At the DFT-HSE06 level, the (100) surface of InAl4N5 (space group I-4) (7.1 Å film) shows a calculated smallest direct gap of 1.823 eV. Experiment gives Al0.8In0.2N (alloy, P63mc) a band gap of 4.44 eV (film, in the basal plane, 300 K, spectroscopic ellipsometry).

According to DFT-HSE06, the (010) surface of Pb3CdSnTe5 (space group Cm) (9.0 Å film) has a calculated smallest direct gap of 1.475 eV.

According to DFT-PBEsol, Pb₂CdSTe₂ (space group P3̄m1) has a calculated smallest direct gap of 0.634 eV.

At the DFT-HSE06 level, a (101) slab of MgB₂S₄ (space group I4/m) (12.3 Å thin film) shows a calculated smallest direct gap of 3.377 eV.